According to DFT-LDA, Cd2Hg2ZnSe5 (Cm) (-0.75% biaxial strain in the (001) plane) has a calculated bandgap energy of 0.00 eV.

According to HSE06 hybrid DFT, alpha-SnS (-1.5% uniaxial strain along [010]) has a calculated bandgap energy of 1.25 eV. As measured, unstrained SnS (herzenbergite, Pnma) has a band gap of 1.1 eV (indirect).

At the vdW-DF2 level, low quartz (SiO2) (at 4.5 GPa) shows a calculated bandgap energy of 5.84 eV. Experiment gives SiO2 (quartz, P3121) at ambient pressure a band gap of 9.0 eV (approximate).

At the HSE06 hybrid DFT level, Ba2TlSbO6 (I4/m, tetragonal) shows a calculated bandgap energy of 1.61 eV.

At the HSE06+D3(BJ) level, NiAgC4N4 (Cmcm, orthorhombic) shows a calculated bandgap energy of 2.24 eV.

At the HSE06 hybrid DFT level, Ga3BP3Sb (Amm2, orthorhombic) shows a calculated bandgap energy of 1.54 eV.

At the LDA (VWN) level, InAl4Sb2P3 (Cm, monoclinic) shows a calculated bandgap energy of 0.80 eV.

According to HSE12s, TaRuGe (P-6m2, hexagonal) has a calculated bandgap energy of 0.00 eV.

According to HSEsol, In2AlAs3 (Cmc2_1, orthorhombic) has a calculated bandgap energy of 1.09 eV.

According to HSE06 hybrid DFT, BaCa3Ge8 (R32, rhombohedral) (-1.5% uniaxial strain along [0001]) has a calculated bandgap energy of 0.00 eV.

According to HSE06 hybrid DFT, antifluorite Na2S (Fm-3m, cubic) has a calculated bandgap energy of 3.58 eV.

According to r2SCAN+rVV10, Sr2ScSbO6 (I4/m, tetragonal) (+1.6% biaxial strain in the (110) plane, other dimensions held) has a calculated bandgap energy of 4.27 eV.

According to DSH, LiYSe2 (R-3m, rhombohedral) (on the lattice of LiYS2) has a calculated bandgap energy of 1.86 eV.

At the LDA (VWN) level, BaMgAg2Au (Imm2, orthorhombic) shows a calculated bandgap energy of 0.00 eV.

According to HSE06 hybrid DFT, YGaBAs3 (C222_1, orthorhombic) has a calculated bandgap energy of 0.82 eV.

At the HSE06 hybrid DFT level, Ca4PbTe5 (I4/mmm, tetragonal) shows a calculated bandgap energy of 1.73 eV.

At the r2SCAN meta-GGA level, ScRhSe (F-43m, cubic) shows a calculated bandgap energy of 0.00 eV.

At the HISS level, In4Al2P3Sb3 (P3m1, trigonal) shows a calculated bandgap energy of 0.56 eV.

According to HISS, Ga4AlAs2P3 (Imm2, orthorhombic) has a calculated bandgap energy of 2.30 eV.

At the r2SCAN meta-GGA level, ScNbFe4 (F-43m) shows a calculated bandgap energy of 0.00 eV.

According to vdW-DF-C09, Sc3MgO (Pm-3m, cubic) has a calculated bandgap energy of 0.00 eV.

At the HSEsol level, RuTe2 (Pa-3) (at 3 GPa) shows a calculated bandgap energy of 0.64 eV. Experimentally, RuTe2 (Pa-3) at ambient pressure has a band gap of 0.39 eV (single crystal, optical absorption).

According to DFT (PBEsol), Ir2Ag (I4/mmm, tetragonal) has a calculated bandgap energy of 0.00 eV.

According to PBEsol+DMFT, MnIr3 (P4/mmm, tetragonal) (+0.75% biaxial strain in the (110) plane) (remark: not the ground state) has a calculated bandgap energy of 0.00 eV.